- ordered Si0.75Ge0.25C (Cm), Cm order with 38% unlike pairs: DFT-r2SCAN formation energy from the elements -0.18 eV/atom
- Ni2PSb2Cl (P21): DFT-PBEsol formation energy from the elements -0.29 eV/atom
- TiMoCo6 (P-6m2), at 16 GPa: DFT-r2SCAN cell length a 4.947 Å, lattice parameter c 3.987 Å, mass density 9.777 g/cc, mean nearest-neighbour distance 2.402 Å, minimum first-shell coordination distance d_min of Ti 2.474 Å, largest Ti–ligand distance in the first coordination shell 2.488 Å
- C18H10Cl2O2S2 (P21/c): r²SCAN+D3(BJ) cell length a 4.686 Å, unit-cell parameter b 15.85 Å, lattice parameter c 10.12 Å, mass density 1.750 g/cc, mean nearest-neighbour distance 1.266 Å, β angle of the conventional unit cell 96.74 ° [measured: a = 4.646, b = 15.943, c = 10.191 Å (single crystal, 130 K, single-crystal X-ray diffraction, on the paper's own axes)]
- ordered Ga0.2Al0.8P0.4Sb0.5As0.1 (C2), +2% biaxial strain in the (001) plane: DFT-PBEsol atomic volume 25.2 Å³ per atom
- AgCu3Sn3 (I4mm): HSE12s atomic volume 19.1 Å³ per atom
- ZnSnSSe (P63mc), -1% biaxial strain in the (0001) plane: r²SCAN+rVV10 hole eff. mass (directional harmonic avg.) 0.595 m₀, strain energy per atom 1.588 meV per atom, half-trace of the in-plane stress tensor (compression negative) -0.923 GPa
- TiSiC2 (P63mc), +2.4% shear strain between [0001] and [11-20]: DFT (LDA) strain energy per atom 1.173 meV per atom, tangential stress 1.347 GPa
- TiMnTe4 (P-3m1), +1.5% biaxial strain in the (0001) plane: DFT-HSE06 highest spin moment of any atom 3.832 μB
- CrV2CN2 (Fmmm): rev-vdW-DF2 density of electronic states g(E) within roughly 0.4 eV on either side of the Fermi level 0.759 states/eV per atom, highest spin moment of any atom 1.293 μB
- TiTa4Fe5 (P4/mmm): DFT-PBEsol (remark: doubtful) density of electronic states g(E) within roughly 0.2 eV on either side of the Fermi level 0.764 states/eV per atom, degree of spin polarisation around E_F 69.24 %
- Ta2OsIr2NiZn2 (C222), C222 order: DFT-r2SCAN density of electronic states g(E) within roughly 0.4 eV on either side of the Fermi level 0.387 states/eV per atom
- GaB2NAs2 (P3m1): DFT (LDA) atomic volume 12.8 Å³ per atom
- ordered AlAs0.8Sb0.2 (I-4), +0.75% uniaxial strain along [001]: DD-r²SCANH calculated band gap E_g 2.10 eV
- ordered MgZnZr0.5Ti0.5Ir (P-4m2): DFT-r2SCAN formation energy from the elements -0.52 eV/atom
- COSe (R3m), +3% biaxial strain in the (10-10) plane: TASK (remark: doubtful) m_e* 3.37 m₀
- Ti2Au2AlTl (P-4m2): DFT-HSE06 calculated band gap E_g 0.77 eV
- HfGa12 (Fm-3m): WC+SOC density of electronic states g(E) within roughly 0.4 eV on either side of the Fermi level 0.415 states/eV per atom
- Ag9Zn2 (C2/m): DFT-HSE06 density of electronic states g(E) within roughly 0.4 eV on either side of the Fermi level 0.232 states/eV per atom
- ordered CuAl0.5In0.5O2 (R-3m): DFT-r2SCAN atomic volume 11.8 Å³ per atom
- Cd2SeTe (P-4m2): DFT (LDA) atomic volume 30.5 Å³ per atom
- Sr4AuZn3 (Pmm2): DFT-HSE06 atomic volume 32.0 Å³ per atom
- YWO4 (Cmmm), +1.5% biaxial strain in the (010) plane: DFT-r2SCAN cell length a 6.909 Å, unit-cell parameter b 6.899 Å, lattice parameter c 3.354 Å, mass density 6.995 g/cc, mean nearest-neighbour distance 2.016 Å, minimum first-shell coordination distance d_min of W 1.908 Å
- Sc3SiS2 (Immm), +1% biaxial strain in the (001) plane: DFT-PBEsol atomic volume 18.2 Å³ per atom